Relaxed structures from a DFT study of Rh on Y's site in Y3Al5O12 (Ia-3d)

They can include metastable forms and reference structures, such as a clean host or a free molecule. Learned potentials proposed many of the starting structures, and made any amorphous part.

A periodic cell (Al20O48RhY11, charge -3, atomic moments summing to 1 μB), relaxed in r2SCAN with forces of up to 0.15 eV/Å left:
80
Lattice="6.0052 6.0052 -6.0052 6.0052 6.0052 6.0052 6.0052 -6.0052 -6.0052" pbc="T T T"
O 11.531 0.676 -10.308
Al 10.562 0.037 -9.021
O 13.227 2.579 -8.63
O 9.363 1.238 -8.439
O 11.409 -0.587 -7.639
Al 12.005 3.02 -7.499
O 8.401 3.343 -7.225
O 7.806 -0.367 -6.631
O 6.623 -4.216 -6.403
O 11.36 1.824 -6.359
O 12.618 4.221 -6.348
Al 9.015 -1.504 -6.013
Al 11.974 0.017 -5.959
Y 9.013 1.491 -6.019
Al 9.013 4.495 -6.025
Y 15.024 4.516 -6.005
Al 6.032 6.002 -5.966
O 6.584 1.756 -5.692
O 7.791 5.624 -5.583
O 13.823 6.369 -5.391
O 10.191 -0.368 -5.336
O 8.391 -2.606 -4.795
O 14.435 2.689 -4.761
O 9.658 3.355 -4.829
Y 6.018 -3.082 -4.481
Al 6.001 2.955 -4.534
Y 12.005 3.014 -4.494
O 6.376 -0.578 -4.224
O 12.338 0.642 -4.168
O 11.655 5.434 -4.243
O 9.488 7.304 -3.682
O 8.68 1.164 -3.646
O 15.396 4.806 -3.586
O 7.301 3.369 -3.489
O 4.79 2.407 -3.375
O 13.2 8.391 -3.37
Y 4.499 0.003 -3.007
Al 7.523 -0.013 -3.011
Y 10.511 -0.021 -2.983
Al 3.019 3.018 -2.975
Al 9.044 2.956 -3.022
Al 10.457 6.016 -3.042
Y 13.511 6.008 -3.007
Al 8.982 8.966 -3.002
O 4.768 -2.393 -2.626
O 10.827 2.332 -2.636
O 13.212 3.628 -2.636
O 8.663 -1.2 -2.37
O 2.63 1.22 -2.425
O 9.608 4.635 -2.417
Rh 7.507 5.383 -2.38
O 6.388 0.565 -1.801
O 11.626 6.587 -1.805
Al 12.003 3.008 -1.5
Y 6.099 3.136 -1.538
Y 12.001 9.006 -1.515
O 8.439 2.539 -1.243
O 3.566 3.34 -1.2
O 9.619 8.636 -1.193
O 4.241 -0.381 -0.613
O 10.233 0.35 -0.614
O 7.711 6.492 -0.366
O 11.445 4.201 -0.34
Y 8.915 4.54 -0.134
Al 6.016 0.021 -0.017
Al 9.044 1.494 0.017
Al 11.993 5.976 -0.017
Al 9.012 7.536 0.046
Y 2.989 1.47 0.077
O 5.447 1.802 0.32
O 11.398 10.198 0.371
O 6.574 4.243 0.461
O 10.223 6.378 0.594
O 9.566 2.68 1.199
Al 5.969 2.984 1.506
O 8.623 4.8 2.435
O 4.78 3.615 2.65
Al 8.997 3.018 2.98
Al 7.49 6.011 3.014
O 6.35 5.37 4.201

A periodic cell (Al20O48RhY11, charge +2), relaxed in r2SCAN with forces of up to 0.16 eV/Å left:
80
Lattice="6.0052 6.0052 -6.0052 6.0052 6.0052 6.0052 6.0052 -6.0052 -6.0052" pbc="T T T"
O 11.78 0.656 -10.117
Al 10.534 0.008 -9.013
Al 9.029 3.002 -8.999
O 13.266 2.23 -8.634
O 9.403 1.211 -8.394
Al 12.006 2.944 -7.506
O 8.416 3.393 -7.195
O 7.775 -0.353 -6.61
O 6.612 -4.216 -6.375
O 11.399 1.754 -6.374
O 12.603 4.192 -6.399
Al 8.992 -1.49 -6.013
Al 12 -0.002 -6.009
Y 8.993 1.511 -6.008
Y 15.003 4.513 -6.014
Al 11.991 5.998 -6.005
Al 9.007 4.507 -5.949
O 6.596 1.826 -5.625
O 10.231 -0.37 -5.438
O 13.781 6.372 -5.414
O 7.752 5.637 -5.251
O 8.399 -2.633 -4.788
O 14.42 2.628 -4.829
O 9.615 3.377 -4.755
Y 6.025 -2.96 -4.537
Y 12.021 3.01 -4.507
Al 6.004 3.074 -4.513
O 6.356 -0.588 -4.236
O 12.41 0.59 -4.243
O 11.614 5.393 -4.213
O 9.244 7.123 -3.654
O 8.616 1.238 -3.596
O 15.408 4.811 -3.628
O 4.834 2.428 -3.367
O 7.259 3.77 -3.384
O 13.244 8.418 -3.371
Y 4.499 0.01 -3.007
Al 7.486 0.007 -3.01
Y 10.507 0.008 -3.006
Al 9.01 3.01 -3.002
Rh 7.511 6.033 -2.991
Al 10.485 6.014 -3.009
Y 13.509 6.014 -3.009
O 4.841 -2.415 -2.655
O 10.784 2.441 -2.631
O 13.242 3.611 -2.647
O 8.611 -1.229 -2.424
O 2.65 1.237 -2.413
O 9.238 4.915 -2.356
O 5.773 5.371 -1.901
O 6.358 0.602 -1.783
O 11.615 6.635 -1.806
Y 6.026 2.976 -1.492
Al 12.023 3.014 -1.51
Y 12.026 9.02 -1.505
O 9.616 8.65 -1.263
O 8.402 2.649 -1.227
O 3.628 3.405 -1.226
O 7.749 6.397 -0.776
O 4.172 -0.352 -0.59
O 10.234 0.385 -0.576
O 11.383 4.232 -0.399
Al 9.011 7.522 -0.067
Al 12.007 0.016 -0.006
Y 2.981 1.526 -0.042
Al 8.994 1.504 -0.004
Y 8.989 4.494 0.032
Al 11.99 6.03 -0.015
O 5.379 1.791 0.384
O 6.613 4.233 0.354
O 11.402 10.272 0.361
O 10.175 6.372 0.577
O 9.634 2.617 1.213
Al 6.021 3.006 1.496
O 8.657 4.783 2.401
O 4.784 3.582 2.618
Al 3.015 3.009 2.985
Al 7.531 6.013 2.996
Al 9.026 9.024 2.981
O 6.405 5.43 4.229

A periodic cell (Al20O48RhY11, charge +1, atomic moments summing to 1 μB), relaxed in r2SCAN with forces of up to 0.11 eV/Å left:
80
Lattice="6.0052 6.0052 -6.0052 6.0052 6.0052 6.0052 6.0052 -6.0052 -6.0052" pbc="T T T"
O 11.799 0.681 -10.087
Al 10.568 -0.009 -9.002
Al 9.021 2.997 -8.984
O 13.251 2.516 -8.608
O 9.41 1.193 -8.389
Al 11.994 3.015 -7.487
O 8.402 3.38 -7.179
O 7.777 -0.379 -6.614
O 11.413 1.762 -6.39
O 6.629 -4.233 -6.349
O 12.585 4.224 -6.343
Al 9.009 -1.506 -6.026
Y 9.004 1.488 -6.008
Y 15.008 4.502 -5.991
Al 6.013 5.999 -5.952
Al 11.983 5.998 -5.98
Al 8.997 4.484 -5.924
O 6.58 1.767 -5.654
O 10.252 -0.385 -5.471
O 13.782 6.37 -5.385
O 7.754 5.585 -5.192
O 8.428 -2.623 -4.786
O 14.408 2.611 -4.819
O 9.636 3.343 -4.756
Y 6.033 -2.978 -4.479
Al 5.988 2.976 -4.512
Y 12.013 2.988 -4.5
O 6.359 -0.598 -4.222
O 12.406 0.573 -4.244
O 11.605 5.391 -4.193
O 8.657 1.173 -3.619
O 15.414 4.797 -3.61
O 9.22 7.127 -3.61
O 4.784 2.373 -3.375
O 7.247 3.483 -3.392
O 13.237 8.405 -3.355
Al 8.988 -2.963 -2.986
Y 4.491 -0.008 -2.997
Al 7.494 -0.007 -2.996
Y 10.519 -0.006 -2.997
Al 3.016 2.992 -3.015
Al 8.991 2.95 -3.006
Rh 7.571 5.987 -3.004
Al 10.465 5.997 -2.997
Y 13.514 5.998 -2.997
O 4.782 -2.387 -2.617
O 10.79 2.406 -2.613
O 13.238 3.59 -2.638
O 8.659 -1.185 -2.374
O 2.627 1.215 -2.391
O 9.226 4.86 -2.389
O 5.789 5.303 -1.911
O 6.358 0.582 -1.771
O 11.604 6.605 -1.801
Y 6.032 2.962 -1.511
Al 12.028 2.986 -1.49
Y 12.012 9.006 -1.494
O 8.426 2.607 -1.208
O 3.624 3.37 -1.226
O 9.634 8.652 -1.238
O 7.755 6.405 -0.796
O 4.157 -0.364 -0.564
O 10.253 0.371 -0.522
O 11.384 4.211 -0.391
Al 8.994 7.51 -0.07
Y 2.976 1.512 -0.011
Al 9.008 1.491 0.033
Y 8.979 4.48 0.021
Al 6.015 5.996 -0.041
Al 11.983 5.997 -0.013
O 5.378 1.779 0.404
O 6.627 4.217 0.357
O 11.412 10.233 0.396
O 10.164 6.355 0.576
O 9.63 2.619 1.237
Al 6.022 3.003 1.504
O 8.632 4.775 2.403
O 4.783 3.582 2.626
Al 7.515 5.997 3.009
O 6.401 5.418 4.258

A periodic cell (Al40O96RhY23, atomic moments summing to 2 μB), relaxed in r2SCAN:
160
Lattice="0 0 -12.0104 0 12.0104 0 12.0104 0 0" pbc="T T T"
Y 2.981 1.5 -12.003
Al 9.005 1.496 -11.993
Y 9.019 4.496 -12
Al 9.011 7.502 -12.009
Al 5.996 12.009 -12.007
O 0.602 7.784 -11.653
O 5.396 1.78 -11.633
O 6.61 4.213 -11.634
O 11.398 10.219 -11.644
O 7.785 0.361 -11.398
O 4.225 5.635 -11.404
O 10.226 6.372 -11.402
O 1.779 11.591 -11.441
O 9.636 2.611 -10.779
O 2.402 3.383 -10.801
O 8.412 8.642 -10.795
O 3.618 9.374 -10.799
Y 0.048 3.002 -10.475
Al 6.01 2.993 -10.505
Y 6.005 9.009 -10.513
Al 11.992 8.991 -10.529
O 0.377 5.405 -10.22
O 6.376 6.619 -10.219
O 5.603 11.407 -10.21
O 11.794 0.584 -10.15
O 3.276 1.182 -9.667
O 8.639 4.785 -9.615
O 2.641 7.219 -9.617
O 9.411 10.808 -9.611
O 7.231 2.389 -9.372
O 4.779 3.57 -9.378
O 10.799 8.399 -9.375
O 1.226 9.572 -9.428
Rh 1.5 11.836 -9.185
Al 4.442 0.023 -9.02
Y 7.507 0 -9.007
Al 2.972 2.995 -8.995
Al 9.023 2.996 -9.001
Al 1.509 6.004 -9.004
Y 4.509 6.003 -9.008
Al 7.512 6.005 -9.009
Y 10.515 5.999 -9.002
Al 2.986 9.002 -9.026
Al 9.019 9.011 -9.009
Al 10.572 11.998 -8.986
O 1.226 2.511 -8.619
O 10.79 3.615 -8.629
O 4.776 8.457 -8.639
O 7.23 9.62 -8.646
O 9.415 1.198 -8.403
O 2.659 4.809 -8.395
O 8.643 7.221 -8.404
O 3.219 10.87 -8.425
O 5.6 0.604 -7.809
O 6.374 5.399 -7.798
O 0.376 6.608 -7.792
O 11.744 11.353 -7.83
Al 0 3.014 -7.492
Y 6 3.002 -7.506
Y 0.025 9.015 -7.51
Al 6.009 9.025 -7.511
O 3.616 2.632 -7.219
O 8.409 3.366 -7.218
O 2.4 8.652 -7.233
O 9.62 9.386 -7.228
O 10.223 5.637 -6.607
O 4.223 6.389 -6.614
O 7.784 11.645 -6.619
O 1.779 0.39 -6.493
O 11.4 1.789 -6.375
O 0.6 4.227 -6.354
O 6.609 7.804 -6.383
O 5.379 10.239 -6.396
Al 0.034 0.014 -6.011
Al 5.993 0.007 -6.011
Al 3.006 1.516 -5.992
Y 9.016 1.501 -6.006
Y 3 4.512 -6.007
Al 9.01 4.503 -6.003
Al 0.002 6.008 -6.001
Al 6.006 6.011 -6.007
Al 3.006 7.521 -6.011
Y 9.012 7.51 -6.011
Y 2.957 10.543 -6.007
Al 9.005 10.513 -6.015
O 6.607 1.789 -5.641
O 5.402 4.223 -5.635
O 11.401 7.794 -5.643
O 0.602 10.217 -5.626
O 4.226 0.379 -5.392
O 7.793 5.639 -5.405
O 1.793 6.387 -5.403
O 10.236 11.64 -5.44
O 2.405 2.655 -4.78
O 9.614 3.372 -4.784
O 3.605 8.653 -4.795
O 8.405 9.384 -4.795
Y 0.005 3.001 -4.495
Al 6.006 3.005 -4.504
Y 5.996 9.019 -4.511
Al 12.003 9.003 -4.504
O 0.345 0.612 -4.197
O 11.642 5.406 -4.213
O 5.639 6.616 -4.22
O 6.376 11.403 -4.222
O 8.641 1.209 -3.609
O 3.374 4.795 -3.601
O 9.377 7.219 -3.607
O 2.628 10.799 -3.603
O 4.793 2.401 -3.37
O 7.223 3.603 -3.368
O 1.209 8.4 -3.373
O 10.79 9.615 -3.372
Al 1.496 0.004 -3.004
Y 4.5 0.006 -3.009
Y 10.506 0 -3.003
Al 3.003 3.007 -2.999
Al 9.009 3 -2.997
Y 1.503 6.004 -3.004
Al 4.508 6.009 -3.005
Y 7.508 6.004 -3.003
Al 10.508 6.003 -2.999
Al 3.001 9.008 -3.011
Al 9.005 9.008 -3.003
Al 7.503 12.008 -3.003
O 10.791 2.394 -2.618
O 1.212 3.605 -2.621
O 7.219 8.407 -2.639
O 4.79 9.617 -2.635
O 2.629 1.216 -2.399
O 9.377 4.788 -2.392
O 3.375 7.223 -2.403
O 8.639 10.799 -2.389
O 6.372 0.604 -1.787
O 5.639 5.4 -1.788
O 11.641 6.604 -1.785
O 0.365 11.401 -1.788
Al -0.001 2.997 -1.487
Y 6.004 2.998 -1.498
Y -0.001 9 -1.507
Al 6.005 9.009 -1.506
O 8.406 2.624 -1.204
O 3.614 3.365 -1.213
O 9.611 8.634 -1.216
O 2.402 9.366 -1.223
O 10.239 0.368 -0.552
O 1.796 5.635 -0.608
O 7.797 6.369 -0.6
O 4.215 11.643 -0.608
O 0.605 1.775 -0.356
O 11.411 4.212 -0.355
O 5.404 7.792 -0.373
O 6.603 10.223 -0.365
Al 3.012 4.504 -0.005
Al 0.004 5.997 0.001
Al 6.01 6.004 0
Y 3.005 7.5 -0.008
Al 3.023 10.489 -0.015
Y 9.009 10.505 0.001
Al 0.017 11.992 -0.006

A periodic cell (Al40O96RhY23, charge +2), relaxed in r2SCAN:
160
Lattice="0 0 -12.0104 0 12.0104 0 12.0104 0 0" pbc="T T T"
Al 9.003 1.501 -11.983
Al 3.005 4.503 -11.998
Al 6.007 6.006 -12.007
Al 2.997 10.503 -11.979
Y 9.007 10.509 -12.006
Al 5.988 12.008 -12
O 5.37 1.776 -11.607
O 6.62 4.213 -11.634
O 0.602 7.796 -11.644
O 11.423 10.248 -11.629
O 7.778 0.367 -11.389
O 4.221 5.629 -11.387
O 10.226 6.374 -11.408
O 1.775 11.639 -11.36
O 9.651 2.616 -10.773
O 2.394 3.362 -10.769
O 8.414 8.65 -10.792
O 3.596 9.382 -10.765
Al 6.031 2.99 -10.508
Y 0.021 3.06 -10.533
Y 6.006 9.009 -10.507
Al 12.008 9.016 -10.517
O 0.368 5.395 -10.231
O 6.368 6.62 -10.204
O 5.587 11.406 -10.199
O 11.851 0.667 -10.05
O 3.221 1.163 -9.593
O 8.656 4.786 -9.599
O 2.636 7.204 -9.602
O 9.426 10.818 -9.612
O 7.244 2.391 -9.369
O 4.793 3.565 -9.384
O 10.806 8.402 -9.377
O 1.227 9.585 -9.386
Al 4.46 0.016 -9.003
Y 7.508 0.002 -9.004
Al 10.556 0.002 -8.99
Al 3.042 3.027 -9.01
Al 9.031 2.998 -9.001
Al 1.493 5.997 -9.013
Y 4.513 6.003 -9.01
Al 7.517 6.008 -9.002
Y 10.51 6.023 -9.01
Al 2.955 8.979 -9.029
Al 9.023 9.014 -9.01
Rh 1.51 0.206 -8.827
O 1.243 2.246 -8.573
O 10.849 3.597 -8.646
O 4.755 8.499 -8.629
O 7.235 9.628 -8.64
O 9.418 1.203 -8.392
O 2.599 4.752 -8.418
O 8.645 7.23 -8.398
O 3.149 10.975 -8.357
O 11.808 11.42 -7.861
O 5.597 0.614 -7.802
O 6.375 5.392 -7.797
O 0.379 6.614 -7.794
Y 6.033 3.021 -7.499
Al 11.98 2.973 -7.469
Y 0.032 8.986 -7.518
Al 6.01 9.033 -7.506
O 3.624 2.651 -7.246
O 8.429 3.367 -7.217
O 2.412 8.656 -7.225
O 9.643 9.409 -7.233
O 1.762 0.446 -6.774
O 10.234 5.637 -6.611
O 4.218 6.374 -6.636
O 7.771 11.648 -6.615
O 11.393 1.761 -6.36
O 0.611 4.198 -6.385
O 6.603 7.806 -6.383
O 5.361 10.245 -6.393
Al 5.984 0.006 -6.009
Al 3.035 1.54 -6.036
Y 8.983 1.507 -5.987
Y 3.01 4.518 -5.988
Al 9.018 4.51 -5.997
Al 0.004 6.008 -6.007
Al 6.011 6.013 -6.005
Al 3.011 7.505 -6.015
Y 9.016 7.512 -6.005
Y 2.98 10.486 -5.954
Al 8.986 10.509 -6.018
Al 11.977 12.008 -5.99
O 0.614 10.25 -5.65
O 6.587 1.79 -5.639
O 5.398 4.225 -5.633
O 11.419 7.804 -5.641
O 4.165 0.361 -5.411
O 7.797 5.644 -5.406
O 1.794 6.373 -5.412
O 10.225 11.634 -5.449
O 2.394 2.623 -4.809
O 9.619 3.372 -4.783
O 3.606 8.637 -4.794
O 8.397 9.386 -4.793
Al 5.998 3.01 -4.497
Y 12.006 3.018 -4.492
Al 0.001 9.022 -4.508
Y 6.006 9.009 -4.5
O 0.406 0.586 -4.255
O 11.647 5.397 -4.224
O 5.633 6.614 -4.219
O 6.357 11.419 -4.22
O 8.641 1.208 -3.614
O 3.368 4.786 -3.608
O 9.381 7.227 -3.609
O 2.634 10.789 -3.611
O 4.781 2.396 -3.371
O 7.219 3.6 -3.363
O 1.215 8.414 -3.374
O 10.797 9.636 -3.378
Al 7.497 0.004 -2.998
Al 3.002 3.002 -3.001
Al 9.005 3.001 -2.995
Y 1.502 6.008 -3.002
Al 4.505 6.004 -2.999
Y 7.507 6.008 -3
Al 10.509 6.006 -3.008
Al 3.004 9.004 -2.99
Al 9.008 9.012 -3.001
Al 1.511 12.007 -3.007
Y 4.502 12.009 -2.984
Y 10.504 12.008 -3.001
O 10.799 2.368 -2.633
O 1.212 3.595 -2.636
O 7.221 8.415 -2.63
O 4.786 9.613 -2.63
O 2.626 1.216 -2.392
O 9.382 4.787 -2.396
O 3.368 7.22 -2.394
O 8.648 10.814 -2.384
O 6.365 0.606 -1.776
O 5.634 5.398 -1.781
O 11.645 6.611 -1.793
O 0.378 11.422 -1.786
Y 5.999 3.001 -1.496
Al 12.007 2.989 -1.504
Al 6.001 9.009 -1.494
Y 12.008 9.001 -1.505
O 8.412 2.622 -1.201
O 3.598 3.367 -1.205
O 9.622 8.648 -1.214
O 2.395 9.385 -1.2
O 1.79 5.632 -0.597
O 7.793 6.377 -0.596
O 4.193 11.644 -0.596
O 10.26 0.377 -0.502
O 11.409 4.211 -0.375
O 5.393 7.793 -0.36
O 6.596 10.228 -0.355
O 0.6 1.781 -0.349
Y 2.974 1.498 -0.024
Y 9.008 4.507 0
Al 12.009 6.014 -0.009
Y 3.006 7.502 -0.007
Al 9.012 7.512 0
Al 0.043 11.992 -0.009

A periodic cell (Al40O96RhY23, charge -2), relaxed in r2SCAN:
160
Lattice="0 0 -12.0104 0 12.0104 0 12.0104 0 0" pbc="T T T"
Al 0.023 0.005 -11.98
Y 9.018 4.5 -12
Al 0.003 5.996 -11.996
Al 9.007 7.509 -12.002
Y 9.026 10.519 -11.998
Y 2.972 1.459 -11.919
O 5.441 1.79 -11.66
O 0.603 7.792 -11.652
O 6.613 4.219 -11.643
O 11.384 10.216 -11.643
O 1.782 11.617 -11.598
O 7.803 0.363 -11.407
O 4.229 5.628 -11.429
O 10.221 6.381 -11.395
O 9.572 2.652 -10.798
O 2.387 3.4 -10.803
O 8.413 8.643 -10.787
O 3.649 9.357 -10.822
Y 0.03 2.911 -10.466
Al 5.998 3.003 -10.508
Al 0.003 9.012 -10.52
Y 6.013 9.017 -10.513
O 11.539 0.675 -10.318
O 0.374 5.429 -10.216
O 6.391 6.607 -10.232
O 5.64 11.41 -10.231
O 3.475 1.31 -9.682
O 8.639 4.8 -9.611
O 2.661 7.193 -9.644
O 9.392 10.807 -9.604
O 7.21 2.398 -9.371
O 4.807 3.652 -9.377
O 10.812 8.423 -9.367
O 1.282 9.528 -9.438
Al 4.449 0.033 -9.047
Y 7.507 0 -9.009
Al 10.565 0.039 -9.042
Al 2.98 2.972 -9.013
Al 9.002 3.005 -9.007
Al 1.518 5.998 -9.001
Y 4.516 5.987 -9.011
Al 7.518 6.016 -9.007
Y 10.528 6.005 -9.002
Al 3.047 8.967 -9.025
Al 9.03 9.026 -8.999
O 1.221 2.59 -8.614
O 10.765 3.616 -8.622
O 4.826 8.363 -8.649
O 7.227 9.614 -8.642
O 9.373 1.223 -8.409
O 2.674 4.821 -8.373
O 8.651 7.228 -8.402
O 3.489 10.715 -8.411
Rh 1.501 11.278 -8.276
O 5.621 0.595 -7.805
O 6.392 5.411 -7.788
O 0.382 6.593 -7.782
O 11.524 11.413 -7.713
Y 5.987 2.99 -7.517
Al 11.999 3.024 -7.492
Al 6.015 9.004 -7.511
Y 0.063 9.052 -7.498
O 3.63 2.635 -7.214
O 8.386 3.377 -7.213
O 2.44 8.555 -7.236
O 9.596 9.376 -7.207
O 10.219 5.639 -6.603
O 4.241 6.358 -6.585
O 7.786 11.644 -6.613
O 1.72 0.43 -6.525
O 11.365 1.814 -6.354
O 6.618 7.79 -6.373
O 5.417 10.209 -6.373
O 0.588 4.232 -6.338
Y 2.94 10.5 -6.05
Al 11.967 0.017 -5.964
Al 3 1.512 -6.01
Y 9 1.505 -6.015
Y 2.998 4.496 -6.018
Al 9.003 4.507 -6.005
Al 0.003 6.012 -5.998
Al 6.015 6 -6.004
Al 3.024 7.483 -5.988
Y 9.021 7.515 -6.011
Al 8.998 10.513 -6.002
Al 5.983 12.001 -6.024
O 6.6 1.779 -5.641
O 5.414 4.213 -5.635
O 11.409 7.789 -5.631
O 0.562 10.238 -5.553
O 4.201 0.359 -5.42
O 7.796 5.642 -5.393
O 1.795 6.366 -5.382
O 10.188 11.652 -5.361
O 2.4 2.644 -4.789
O 9.598 3.38 -4.784
O 3.604 8.633 -4.786
O 8.395 9.376 -4.788
Al 6.006 2.993 -4.506
Y 12.003 3.005 -4.494
Y 5.993 9.014 -4.512
Al 11.989 8.991 -4.48
O 0.342 0.636 -4.191
O 11.635 5.41 -4.205
O 5.641 6.606 -4.215
O 6.362 11.405 -4.225
O 8.623 1.224 -3.604
O 3.376 4.781 -3.602
O 9.373 7.218 -3.604
O 2.621 10.785 -3.59
O 4.793 2.388 -3.378
O 7.216 3.609 -3.375
O 1.207 8.384 -3.364
O 10.773 9.588 -3.356
Al 7.496 -0.001 -3.013
Y 10.498 0.004 -2.984
Al 3 2.988 -2.993
Al 9 3.005 -2.998
Y 1.501 5.998 -2.996
Al 4.508 5.994 -3.006
Y 7.507 6.003 -3.002
Al 10.506 6.009 -2.992
Al 3 9.001 -3.01
Al 8.998 9.007 -2.998
Al 1.484 12.003 -2.996
Y 4.485 12.005 -3.002
O 10.785 2.422 -2.625
O 1.212 3.616 -2.63
O 7.217 8.395 -2.639
O 4.794 9.606 -2.637
O 2.629 1.208 -2.426
O 9.369 4.795 -2.395
O 3.378 7.208 -2.408
O 8.621 10.791 -2.408
O 6.374 0.604 -1.797
O 5.644 5.397 -1.793
O 11.637 6.604 -1.778
O 0.328 11.376 -1.819
Y 5.995 2.993 -1.498
Al 12.007 3.017 -1.489
Y 0.005 9.02 -1.494
Al 6.01 9.007 -1.505
O 8.401 2.635 -1.216
O 3.612 3.353 -1.217
O 9.599 8.638 -1.21
O 2.415 9.341 -1.229
O 10.207 0.369 -0.65
O 1.791 5.633 -0.614
O 7.797 6.378 -0.607
O 4.248 11.625 -0.613
O 0.616 1.795 -0.397
O 5.415 7.787 -0.377
O 6.627 10.216 -0.375
O 11.401 4.22 -0.35
Al 6.011 0 -0.002
Al 9.015 1.501 -0.001
Al 3.006 4.491 -0.014
Al 6.013 6.001 -0.002
Y 3.01 7.497 -0.003
Al 3.015 10.495 -0.022

A periodic cell (Al40O96RhY23, charge -1, atomic moments summing to 3 μB), relaxed in r2SCAN:
160
Lattice="0 0 -12.0104 0 12.0104 0 12.0104 0 0" pbc="T T T"
Al -0.001 0 -11.996
Y 2.974 1.486 -11.967
Al 9.005 1.5 -12.008
Y 9.016 4.501 -12.003
Al 0.002 6 -12.006
Y 2.999 7.505 -12.005
Al 3 10.503 -12.009
Y 9.014 10.51 -12.004
Al 5.997 12.009 -12.005
O 0.599 7.792 -11.653
O 5.411 1.787 -11.646
O 6.611 4.215 -11.642
O 11.389 10.218 -11.643
O 1.763 11.619 -11.464
O 7.79 0.365 -11.407
O 4.221 5.633 -11.415
O 10.222 6.376 -11.405
O 9.599 2.637 -10.796
O 2.396 3.385 -10.797
O 8.402 8.639 -10.796
O 3.624 9.375 -10.8
Y 0.028 2.957 -10.491
Al 6.004 2.998 -10.509
Al 0.002 9.009 -10.515
Y 5.999 9.014 -10.508
O 11.611 0.649 -10.248
O 0.374 5.411 -10.222
O 6.379 6.608 -10.226
O 5.628 11.405 -10.218
O 3.392 1.23 -9.658
O 8.64 4.79 -9.611
O 2.65 7.212 -9.622
O 9.384 10.8 -9.613
O 7.221 2.397 -9.375
O 4.793 3.61 -9.379
O 10.796 8.406 -9.379
O 1.239 9.555 -9.398
Al 4.463 -0.001 -9.007
Y 7.506 -0.001 -9.009
Al 10.549 0.001 -9.009
Al 2.994 2.983 -9.005
Al 9.014 2.997 -9.008
Al 1.511 6.005 -9.007
Y 4.507 6.004 -9.007
Al 7.51 6.005 -9.008
Y 10.517 6.004 -9.007
Al 3.003 9.022 -9.008
Al 9.016 9.013 -9.009
Rh 1.501 11.972 -9.045
O 1.235 2.473 -8.623
O 10.791 3.607 -8.636
O 4.796 8.394 -8.637
O 7.222 9.611 -8.642
O 9.383 1.209 -8.403
O 2.653 4.802 -8.392
O 8.641 7.22 -8.406
O 3.402 10.77 -8.358
O 5.629 0.605 -7.798
O 6.378 5.403 -7.792
O 0.373 6.6 -7.793
O 11.62 11.36 -7.778
Al 0.003 3.003 -7.503
Y 5.997 2.993 -7.51
Al 6.007 9.01 -7.508
Y 0.027 9.051 -7.522
O 3.621 2.633 -7.215
O 8.4 3.37 -7.221
O 2.395 8.624 -7.22
O 9.601 9.372 -7.221
O 10.221 5.633 -6.61
O 4.222 6.378 -6.599
O 7.791 11.643 -6.611
O 1.767 0.384 -6.536
O 11.391 1.792 -6.375
O 0.598 4.22 -6.361
O 6.613 7.794 -6.374
O 5.413 10.222 -6.371
Y 2.974 10.527 -6.05
Al 0.008 0.003 -6.025
Al 5.998 0 -6.011
Al 2.998 1.505 -6.004
Y 9.015 1.498 -6.015
Y 2.999 4.505 -6.013
Al 9.006 4.502 -6.008
Al 0.001 6.01 -6.008
Al 6.007 6.006 -6.005
Al 3.005 7.511 -5.998
Y 9.016 7.507 -6.013
Al 9.008 10.51 -6.01
O 6.612 1.787 -5.637
O 5.404 4.218 -5.636
O 11.404 7.793 -5.646
O 0.606 10.221 -5.623
O 4.22 0.372 -5.401
O 7.794 5.636 -5.4
O 1.79 6.376 -5.394
O 10.219 11.64 -5.398
O 2.404 2.647 -4.787
O 9.608 3.372 -4.789
O 3.607 8.649 -4.791
O 8.402 9.376 -4.792
Y 0.003 2.995 -4.502
Al 6.006 3 -4.506
Y 5.996 9.015 -4.506
Al 12.007 9.001 -4.509
O 0.349 0.616 -4.206
O 11.638 5.405 -4.217
O 5.638 6.61 -4.216
O 6.373 11.407 -4.218
O 8.635 1.216 -3.605
O 3.374 4.79 -3.602
O 9.374 7.218 -3.608
O 2.628 10.796 -3.596
O 4.791 2.398 -3.374
O 7.218 3.607 -3.372
O 1.21 8.397 -3.373
O 10.791 9.603 -3.374
Al 1.491 0.001 -3.003
Y 4.495 0 -3.003
Al 7.503 -0.001 -3.003
Y 10.506 0 -3.004
Al 3 2.999 -2.998
Al 9.005 3.002 -3.001
Y 1.5 6.005 -3.003
Al 4.504 6.005 -3.003
Y 7.506 6.004 -3.003
Al 10.507 6.004 -3.001
Al 3 9.012 -3.008
Al 9.005 9.007 -3.004
O 10.79 2.408 -2.63
O 1.211 3.613 -2.632
O 7.218 8.402 -2.635
O 4.79 9.613 -2.631
O 2.629 1.214 -2.408
O 9.373 4.791 -2.397
O 3.373 7.221 -2.403
O 8.634 10.792 -2.4
O 6.371 0.602 -1.788
O 5.638 5.399 -1.789
O 11.638 6.604 -1.786
O 0.352 11.396 -1.796
Y 5.997 2.995 -1.5
Al 12.008 3.009 -1.496
Y 0.003 9.013 -1.503
Al 6.005 9.008 -1.501
O 8.4 2.633 -1.214
O 3.608 3.361 -1.214
O 9.608 8.636 -1.217
O 2.403 9.365 -1.216
O 10.216 0.371 -0.613
O 1.791 5.635 -0.61
O 7.794 6.373 -0.606
O 4.216 11.639 -0.602
O 0.607 1.787 -0.384
O 11.405 4.217 -0.358
O 5.404 7.79 -0.371
O 6.61 10.222 -0.369
Al 3.005 4.499 -0.006
Al 6.008 6.003 0
Al 9.007 7.506 0.001
